| crystal | symmetry | system | functional | volume [Å³/atom] | experiment |
|---|---|---|---|---|---|
| L12 Al3Sc | - | (110) in-plane biaxial strain of -3% | revPBE | 16.8 | - |
| titanium nitride (TiN) | - | - | GFN1-xTB (tight binding) | 9.2 | volume = 9.51 Å³/atom (diffraction) |
| L12 LuAl3 | Pm-3m | - | optB88-vdW | 18.4 | - |
| aluminum nitride (AlN) | - | - | GGA-PBEsol | 10.5 | volume = 10.43 Å³/atom (diffraction) |